Calculated properties

Zr4Ti3 (P63/m), (21-31) surface by r2SCAN => surface energy 1.97 J/m2
lutetium silicide Lu5Si4 (No. 92) by r2SCAN => elongation of the equilibrium shape 1, flatness of the equilibrium shape 1.04, share of the equilibrium shape on its main form of face 22 %, mean surface energy of the equilibrium shape 1.398 J/m², formation energy of a 5 nm particle -0.562 eV per atom, sphericity of the equilibrium shape 0.97
Nb2Sb4O15 (No. 4) by r2SCAN => net magnetic moment 0.00 μB/atom
magnesium nickel molybdenum oxide Mg7NiMo16O32 (No. 5) by r2SCAN+U => volume 12.1 Å³/atom
RbCu2Sb2 (C2/m) by r2SCAN => calculated band gap 0.00 eV
lanthanum palladium gallium germanide La2Pd4GaGe3 (No. 115) by r2SCAN => net magnetic moment 0.00 μB/atom
titanium pyroarsenate (TiAs2O7) (No. 15), (0 1 0) surface by r2SCAN => surface energy 0.82 J/m2
mercury cadmium ruthenium telluride Hg7Cd24RuTe32 (No. 215) by r2SCAN+rVV10 => formation energy -0.39 eV/atom
Cr3Si-type Ti3Pt(2 1 1) slab by r2SCAN => surface energy 2.18 J/m2
cobalt nickel bismuth sulfide CoNi2Bi2S2 (No. 12) by r2SCAN => shear modulus 25 GPa, Young's modulus 66 GPa
Y-Cu-Ag compound Y2Cu2Ag (No. 127), (2 2 1) surface by r2SCAN+rVV10 => surface energy 1.38 J/m2
tantalum mercury nitride Ta3Hg2N (No. 213) by r2SCAN => formation energy -0.23 eV/atom
Nd-Ru-Pd compound Nd2Ru3Pd (No. 166) by r2SCAN => volume 18.7 Å³/atom
Ge2Te3 (No. 162) by r2SCAN+rVV10 => bulk modulus 17 GPa
aluminum hafnium tantalum oxide Al7HfTa16O48 (No. 69) by r2SCAN => largest atomic moment 0.10 μB, magnetisation 0.01 T, lead of parallel spins over the best other order 19 meV per magnetic atom
Sc2SeS2(0 1 0) slab (No. 71) by r2SCAN => surface energy 0.45 J/m2
Ho-Zr-Ir compound HoZr3Ir2 (No. 26), (1 2 1) surface by r2SCAN => surface energy 1.72 J/m2
Fe-Ni compound Fe3Ni13 (No. 187), (10-11) surface by r2SCAN => surface energy 2.41 J/m2
dysprosium bismuth oxide Dy3BiO3 (No. 12) by r2SCAN => bulk modulus 106 GPa
CoPd8 (I4/mmm), (301) surface by RPBE => adsorption energy of H by RPBE -0.43 eV
lithium calcium phosphide LiCaP (No. 62) by r2SCAN => formation energy -1.20 eV/atom
B2 TaMo by r2SCAN => bulk modulus 242 GPa
Sr3InO (Pm-3m) by r2SCAN => elongation of the equilibrium shape 1, flatness of the equilibrium shape 1, mean surface energy of the equilibrium shape 0.678 J/m², formation energy of a 5 nm particle -1.312 eV per atom, sphericity of the equilibrium shape 0.94
Sc-Pd-Cu compound Sc2PdCu (No. 123), (1 0 3) surface by r2SCAN => work function 3.58 eV
Sc-Rh-Tl compound ScRh2Tl (No. 225) by r2SCAN => volume 16.8 Å³/atom
barium strontium oxide Ba3Sr4O7 (No. 166) by DD-RSH-CAM with spin-orbit coupling => calculated band gap 5.39 eV
lanthanum magnesium rhodium germanide La2MgRh4Ge3 (No. 115), (1 1 3) surface by r2SCAN => surface energy 1.27 J/m2
Sc2GeSe4 (No. 227) by the study of doping limits (r2SCAN+rVV10, against HSE06's band edges) => n-type doping limit below the conduction-band bottom 1.10 eV, p-type doping limit above the valence-band top -0.35 eV, higher doping limit 1.10 eV
mercury rhodium sulfide HgRh2S4 (No. 227) by evGW0 => calculated band gap 1.37 eV
zinc titanium oxide Zn2Ti3O8 (No. 212), N atom occupying an O lattice site (N_O) by r2SCAN, against HSE06's band edges => peak of the defect's emission 1.23 eV, defect's classical barrier to capture 0.32 eV
rubidium yttrium oxide RbYO2 (No. 166), (10-14) surface by r2SCAN => ionization energy 3.75 eV
bixbyite In2O3 (Ia-3) by HSE06 => calculated least direct gap 2.63 eV, calculated band gap with spin-orbit coupling 2.62 eV, density 7.07 g/cm³, energy above competing phases -533 meV/atom; vs measured: band gap = 2.93 eV (single crystal, photoelectron spectroscopy), band gap = 2.7 eV (cubic bixbyite, single crystal, photoemission), density = 7.18 g/cm³ (bcc)